Computed values

[r2SCAN] rhombohedral BiFeO3 (R3c), +3% uniaxial strain along [0001], other dimensions held (remark: not the ground state): theoretical band gap = 0.90 eV
[r2SCAN] In2GaP2Bi (P3m1): lattice constant a = 4.273 Å, lattice constant c = 10.48 Å, density = 5.716 g/cm³, mean distance to the nearest neighbour = 2.520 Å, shortest distance from In to its first shell of neighbours = 2.568 Å, longest distance from In to its first shell of neighbours = 2.908 Å
[r2SCAN] rhombohedral Li₂Co₃BiO₈ (R3̄m): net magnetic moment = 0.00 μB per atom
[PBE] monoclinic InGaAlP₃ (Cm), (100)-plane biaxial strain: -0.75%: longest distance from Ga to its first shell of neighbours = 2.395 Å, strain normal to the (100) plane = 0.455 %
[PBEsol] spinel CdCr₂O₄: formation energy = -1.74 eV per atom
[PBE] Cd2TeSe (Cm), -1.5% uniaxial strain along [010]: volume = 32.5 Å³ per atom
[MACE-MPA-0 (machine-learned potential)] cubic CuCr₄VS₈ (F4̄3m), (001)-plane biaxial strain: -3% (remark: not the ground state): energy relative to the unstrained cell = 11.04 meV/atom, mean in-plane stress, positive in tension = -3.424 GPa
[PBE] trigonal ordered Ge₀.₅Si₀.₅O₂ (P3̄m1), P = 2 GPa: lattice constant a = 5.409 Å, lattice constant c = 8.947 Å, density = 2.413 g/cm³, mean distance to the nearest neighbour = 1.652 Å, shortest distance from Si to its first shell of neighbours = 1.611 Å, longest distance from Si to its first shell of neighbours = 1.636 Å
[LAK] α-cristobalite SiO₂ (P4₁2₁2) (remark: doubtful: it includes the strain energy of another functional's geometry): energy relative to the Cc structure = -1.36 meV/atom
[PBE] tetragonal ordered Al₀.₅Sc₀.₂₅In₀.₂₅N (I4̄m2) (remark: doubtful): hole mass (harmonic mean over directions) = 0.611 m_e
[RPBE] rhombohedral Cd₃Mn₂Te₅ (R3̄m), ferromagnetic order: density of states within about 0.4 eV of the Fermi level = 0.318 states/eV per atom, spin polarisation near the Fermi level = 39.25 %, largest spin moment on one atom = 4.338 μB
[r2SCAN] K4HgAs2 (R-3m): volume = 38.1 Å³ per atom [lab value: volume 37.93 Å³/atom (diffraction)]
[PBEsol] tetragonal CaNiGeH (P4/nmm): volume = 14.7 Å³ per atom [lab value: volume 15.56 Å³/atom (diffraction)]
[PBE+D3] tetragonal RbPbInP₂ (P4̄m2): formation energy = -0.08 eV per atom
[GW (G0W0 from PBE)] rhombohedral ordered Sc₀.₅In₀.₅N (R3̄m): theoretical smallest direct gap = 3.068 eV
[PBE] orthorhombic ordered TaSi₀.₅Ge₀.₅ (Pmmm): volume = 16.5 Å³ per atom
[r2SCAN] tetragonal BaTiO₃, under uniaxial strain of +0.5% in the [100] direction (remark: doubtful): hole mass (harmonic mean over directions) = 1.228 m_e
[WC] rhombohedral TaTiB₂ (R3̄m): density of states within about 0.2 eV of the Fermi level = 0.370 states/eV per atom, mean Fermi velocity = 6.489 10⁵ m/s
[PBE] CrTiTaN3 (P3m1) (remark: doubtful): density of states within about 0.4 eV of the Fermi level = 0.786 states/eV per atom
[PBE] hexagonal Nb₅N₆ (P6₃/mcm) (remark: doubtful): density of states within about 0.4 eV of the Fermi level = 0.287 states/eV per atom
[MACE-MPA-0 (machine-learned potential)] B1 NaCl, constrained to the AgCl lattice: shear modulus (Hill average) = 15.56 GPa, Young's modulus (Hill average) = 38.77 GPa, elastic constant C11 = 53.62 GPa, elastic constant C12 = 11.33 GPa, elastic constant C44 = 12.65 GPa, Poisson's ratio (Hill average) = 0.246 [lab value: unstrained NaCl (Fm-3m): Young's modulus 40 GPa (polycrystal, hot forged), C44 13 GPa (single crystal); unstrained NaCl (NaCl type, Fm-3m): C12 12.7 GPa (single crystal); unstrained NaCl (cubic, Fm-3m): C11 49.1 GPa (single crystal, 298 K, adiabatic); unstrained NaCl (halite, Fm-3m): shear modulus 14.9 GPa (isotropic polycrystalline average), Poisson's ratio 0.252]
[r2SCAN+D3(BJ)] monoclinic ordered Sb₂S₁.₅Se₁.₅ (P2₁/m), biaxially strained by +1% in the (001) plane, cell otherwise fixed: mean distance to the nearest neighbour = 2.562 Å, shortest distance from Sb to its first shell of neighbours = 2.461 Å, longest distance from Sb to its first shell of neighbours = 3.512 Å
[PBEsol] ZrTiSe4 (P-4m2), at 0.5 GPa: volume = 21.9 Å³ per atom [lab value: ZrTiSe4 (P2/m) at ambient pressure: volume 23.13 Å³/atom (diffraction)]
[r2SCAN] hexagonal MoP (P6₃/mmc): volume = 14.4 Å³ per atom [lab value: MoP (P-6m2): volume 14.35 Å³/atom (diffraction)]
[PBEsol] monoclinic In₂GaN₃ (Pm), under uniaxial strain of +2.4% in the [010] direction, other dimensions fixed: theoretical band gap = 0.00 eV
[r2SCAN] HgGa5 (P-6m2): lattice constant a = 2.967 Å, lattice constant c = 15.39 Å, density = 7.774 g/cm³, mean distance to the nearest neighbour = 2.942 Å
[PW91] PbSe, freestanding sheet, strained +2% along both in-plane axes: lowest optical phonon at the zone centre (negative if imaginary) = -25.18 cm⁻¹
[r2SCAN] orthorhombic ordered W₀.₅Mo₀.₅N (Pmc2₁), (100)-plane biaxial strain: +3%: density of states within about 0.2 eV of the Fermi level = 0.412 states/eV per atom, energy relative to the unstrained cell = 42.82 meV/atom, mean in-plane stress, positive in tension = 21.44 GPa
[PBE+D3(BJ)] orthorhombic ordered W₀.₇₅Mo₀.₂₅Se₂ (Pmm2), under uniaxial strain of -1.5% in the [010] direction: volume = 19.6 Å³ per atom
[PBE] Mn3SnN (R-3m), at 8 GPa: volume = 11.5 Å³ per atom
[PBEsol] fluorite CdF₂: volume = 13.2 Å³ per atom [lab value: volume 13.03 Å³/atom (diffraction)]
[PBEsol] tetragonal In₄NPAs₂ (P4̄2m), P = 2 GPa (remark: doubtful): density of states within about 0.2 eV of the Fermi level = 0.069 states/eV per atom